| Crystal | Space group | Case | Functional | Computed bandgap [eV] | experiment |
|---|---|---|---|---|---|
| Heusler AlFe2V | - | - | HSEsol | 1.09 | - |
| ordered AlP0.5As0.5 | R3m, No. 160 | +2.4% [0001]/[1-100] shear strain | r2SCAN | 1.64 | - |
| As2Se3 | - | 2D sheet, uniaxially strained in-plane by -1.2%, normal to a shortest lattice vector | PBE | 0.70 | - |
| VTiGe2 | Pmmm, No. 47 | 6 GPa | LDA (VWN) | 0.00 | - |
| monoclinic SnCu2S3 | - | - | HSE03 | 0.37 | - |
| CdSiMoO6 | P312, No. 149 | +1.2% [1-100] uniaxial strain | BLYP | 1.71 | - |
| ordered ZnS0.5Se0.5 | P-4m2, No. 115 | - | PBE | 1.47 | - |
| ordered Mo0.5W0.5S2 | P-6m2, No. 187 | under biaxial strain of +0.5% in the (0001) plane | LDA (VWN) | 0.73 | unstrained Mo0.5W0.5S2 (alloy, P63/mmc): band gap 1.4 eV (photoluminescence at ambient conditions) |